Simulation summary

crystal	space group	case	functional	remark	result	experiment
Ca5(PO4)3F	P63/m	-	BEEF-vdW	-	isotropic shear modulus 40.0 GPa; effective isotropic Young modulus Y 102 GPa; ν (polycrystalline) 0.280; C11 126 GPa; C12 35.6 GPa; C13 57.2 GPa	shear modulus = 46.6 GPa (fluorapatite, isotropic polycrystal average), Young's modulus = 119 GPa (ceramic), Poisson's ratio = 0.27 (fluorapatite, isotropic polycrystalline average), C11 = 143.4 GPa (fluorapatite, single crystal, 298 K), C12 = 44.5 GPa (fluorapatite, sonic velocity), C13 = 63.11 GPa (ultrasonic)
C15 NbCr2	Fd-3m	-	HSE	-	formation enthalpy 0.70 eV atom⁻¹	formation enthalpy = -5 kcal/mol, or -0.0723 eV/atom (298 K)
Nb2CAs MAX phase	-	-	vdW-DF2	-	isotropic shear modulus 99.7 GPa; effective isotropic Young modulus Y 249 GPa; ν (polycrystalline) 0.251; C11 273 GPa; C12 97.9 GPa; C13 117 GPa	-
rhombohedral AgAsSe2	#166	-	RPBE	-	V/N 22.7 Å3/atom	volume = 22.54 Å³/atom (diffraction)
yttrium gallium garnet (Y3Ga5O12)	-	r2SCAN-optimized structure	G0W0 from PBE	-	computed E_gap 5.70 eV	band gap = 6.6 eV (garnet, 298 K)
half-Heusler ZrCoSb	F-43m	-	vdW-DF-cx	-	cell parameter a 6.032 Å	a = 6.068 Å (MgAgAs type (half-Heusler))
tetragonal Ru2Ge3	-	r2SCAN-optimized structure	CAM-B3LYP	-	computed E_gap 3.06 eV	band gap = 0.34 eV (tetragonal (high-temperature), high-temperature phase, from resistivity, resistivity vs temperature)
rhombohedral Fe3Y	#166	-	BEEF-vdW	-	spin magnetic moment of Y 0.40 Bohr magnetons; spin magnetic moment of Fe 2.46 Bohr magnetons	ordered moment = 1.77 μB (polycrystal, for Fe, 2 K, mean over Fe sites)
tetragonal thallium monoselenide	-	at the r2SCAN+rVV10 geometry	DD-r2SCANH	-	computed E_g^dir 1.22 eV	smallest direct gap = 0.99 eV (in the basal plane, polarised optical measurement)
antifluorite rubidium oxide	#225	-	PBE+D3	-	formation enthalpy -1.02 eV atom⁻¹	formation enthalpy = -339 kJ/mol (298 K)
monoclinic Sn5Cu6	#15	-	r2SCAN+rVV10	-	formation enthalpy -0.01 eV atom⁻¹	formation enthalpy = -77.4 kJ/mol, or -0.07293 eV/atom (η', 298 K)
C15 HfCo2	Fd-3m	-	r2SCANh	-	spin magnetic moment of Hf 0.41 Bohr magnetons; spin magnetic moment of Co 1.55 Bohr magnetons	-
monoclinic Cu3KS2	#12	r2SCAN-optimized structure	PBEsol with ACBN0's U's	-	computed E_gap 1.20 eV	band gap = 1.46 eV (powder, UV-vis absorption)
tetragonal CoZr2	#140	-	B3LYP	in its own antiferromagnetic order	net magnetization 0.00 μB/atom	-
braunite Mn7SiO12	-	-	r2SCANh	-	computed E_gap 1.27 eV	-
monoclinic In2Na2SiS6	#9	r2SCAN-optimized structure	G0W0 from HSE06	-	computed E_gap 4.40 eV	band gap = 3.27 eV (monoclinic)
orthorhombic cesium tetrachloromercurate (Cs2HgCl4)	#62	-	LDA	-	formation enthalpy -1.61 eV atom⁻¹	-
B32 InLi	-	-	GGA-PBE	-	speed of sound for longitudinal waves 3.03 km/s; shear wave velocity 1.36 km/s; Debye temperature 140 K	-
tetragonal TiCu2Rb2S4	#132	-	optB88-vdW	-	formation enthalpy -1.19 eV atom⁻¹	-
cubic TiCo2Si	#225	-	optB88-vdW	-	cell parameter a 5.745 Å	a = 5.733 Å (L2_1 Heusler, 300 K)
zincblende zinc selenide	#216	r2SCAN-optimized structure	DD-RSH-CAM with spin-orbit coupling	-	computed E_gap 2.91 eV	band gap = 2.7 eV (p-type)
rhombohedral titanium trifluoride	-	-	B3LYP	-	formation enthalpy -3.81 eV atom⁻¹	formation enthalpy = -1412.1 kJ/mol (298 K)
Fe2Ge3	P-4c2	-	r2SCANh	-	computed E_g^dir 0.54 eV	-
cubic Laves phase Co2Sc	-	-	vdW-DF2	-	cell parameter a 7.022 Å	a = 6.928 Å (MgCu2 type)